Lattice constant c, by material and method

NdTe2 (P4/nmm). Calculations give 9.067 Å with AM05, 9.139 Å with r2SCAN0, 9.153 Å with DFT-PBE, 9.136 Å with PBE0 and 9.016 Å with DFT-PBEsol. In the lab it is 9.026 Å (diffraction) and 9.06 Å (Cu2Sb type).

hexagonal diamond Si. Calculations give 6.329 Å with DFT-HSE06, 6.326 Å with DFT-PBEsol, 6.336 Å with DFT-r2SCAN, 6.364 Å with DFT-PBE and 6.294 Å with DFT (LDA). Measurements give 6.28 Å (δ, hP4, metastable, decompressed from β-Si).

Sr2H3NO6 (P-62m). Calculations give 3.596 Å with DFT-PBE, 3.529 Å with DFT-PBEsol, 3.555 Å with DFT-r2SCAN and 3.566 Å with DFT-HSE06. In the lab it is 3.558 Å (single crystal, single-crystal X-ray diffraction).

RbMoF6 (R-3). Calculations give 7.597 Å with DFT-r2SCAN. Experiment gives 7.79 Å (powder X-ray diffraction).

PbRe2O6 (R-3m). Calculations give 11.31 Å with DFT-PBE. Experiment gives 11.118 Å (rhombohedral phase I, 300 K, hexagonal setting, powder XRD).

KNaNbOF5 (P4/nmm). Calculations give 8.486 Å with DFT-r2SCAN. Measurements give 8.511 Å (single crystal, 100 K, single-crystal X-ray diffraction).

beta-In2S3. Calculations give 32.21 Å with DFT (LDA) and 32.64 Å with DFT-r2SCAN. Measurements give 32.301 Å (80 K, high-resolution powder XRD), 32.358 Å (tetragonal beta, ordered-vacancy defect spinel, 309 K, synchrotron powder XRD) and 32.32 Å (β, tetragonal).

ScNi2Si2 (I4/mmm). Calculations give 9.514 Å with DFT-r2SCAN, 9.602 Å with DFT-PBE and 9.517 Å with DFT-PBEsol. In the lab it is 9.579 Å (tetragonal).

scheelite-type RbTcO4 (I41/a). Calculations give 13.09 Å with DFT-PBEsol. In the lab it is 13.543 Å and 13.54 Å (diffraction).

ZnCN2 (I-42d). Calculations give 5.395 Å with DFT-PBEsol, 5.367 Å with DFT-HSE06 and 5.411 Å with DFT-r2SCAN. Experiment gives 5.433 Å (single crystal, 293 K, single-crystal X-ray diffraction).

chalcopyrite ZnSnAs2 (I-42d). Calculations give 11.75 Å with DFT-PBEsol, 11.92 Å with DFT-PBE, 11.78 Å with DFT-HSE06, 11.77 Å with DFT-r2SCAN and 11.77 Å with PBE0. Measurements give 11.703 Å (experimental value quoted from earlier work) and 11.704 Å (chalcopyrite, 298 K).

Sr3CoIrO6 (R-3c). Calculations give 11.01 Å with DFT-r2SCAN and 11 Å with DFT-PBEsol. In the lab it is 11.138 Å (4 K, neutron powder diffraction) and 11.154 Å (X-ray powder diffraction).